{"compound": "triclinic RhAs₁₁S₁₂Br₁₂", "space_group": "P1, #1", "method": "HSE06+D3", "net moment [μB/atom]": 0.00}
{"compound": "Ca16Pt7", "space_group": "Fm-3m", "method": "DFT-r2SCAN", "shear modulus [GPa]": 16, "Young's modulus [GPa]": 42}
{"compound": "trigonal AuI", "space_group": "P3₂21, #154", "method": "DFT-r2SCAN", "net moment [μB/atom]": 0.00}
{"compound": "In2SnSe", "space_group": "I-42d", "method": "r2SCAN+rVV10", "bulk modulus [GPa]": 43}
{"compound": "La3NTe3", "space_group": "I4132", "method": "DFT-r2SCAN", "net moment [μB/atom]": 0.00}
{"compound": "hexagonal CsHf₂Te₃", "space_group": "P6̄m2, #187", "method": "DFT-r2SCAN", "energy of formation [eV/atom]": -0.88}
{"compound": "trigonal Li₃AlB₆C₆", "space_group": "P3̄1m, #162", "method": "r2SCAN+rVV10", "volume [Å³/atom]": 8.1}
{"compound": "calcite-type CrBO₃ (101̄4) surface", "system": "on: cation", "method": "r2SCAN+U", "adsorption energy of H2O on a metal or metalloid ion [eV]": -1.48, "adsorption energy of NH3 on a metal or metalloid ion [eV]": -1.73, "adsorption energy of H2O on a metal or metalloid ion less that of NH3 [eV]": 0.25}
{"compound": "triclinic TlPr₂₃As₈O₄₈", "space_group": "P1, #1", "method": "DFT-r2SCAN", "density [g/cm³]": 6.26, "energy above competing phases [meV/atom]": 50}
{"compound": "triclinic Na₁₅CuSi₁₆O₁₆N₁₆", "space_group": "P1, #1", "method": "DFT-r2SCAN", "bulk modulus [GPa]": 112}
{"compound": "SmPtAl", "space_group": "Pnma", "method": "DFT-r2SCAN", "energy of formation [eV/atom]": -1.20}
{"compound": "triclinic ordered Cs₀.₂₅Na₀.₂₅Li₁.₅Si₂O₅", "space_group": "P1̄, #2", "method": "r2SCAN+rVV10", "volume [Å³/atom]": 13.1}
{"compound": "antiperovskite Sc₃InN", "space_group": "Pm3̄m, #221", "method": "DFT-r2SCAN", "shear modulus [GPa]": 89, "Young's modulus [GPa]": 212}
{"compound": "hexagonal KSc₉Zr₄O₂", "space_group": "P6̄m2, #187", "method": "DFT-r2SCAN", "energy of formation [eV/atom]": -0.64}
{"compound": "orthorhombic Zr₃Fe", "space_group": "Pnma, #62", "method": "DFT-PBEsol", "volume [Å³/atom]": 19.4, "observed": "Zr3Fe (Cmcm): volume = 20.09 Å³/atom (diffraction)"}
{"compound": "trigonal MgNi₂Au₁₃CdIn", "space_group": "P3, #143", "method": "DFT-r2SCAN", "volume [Å³/atom]": 17.0}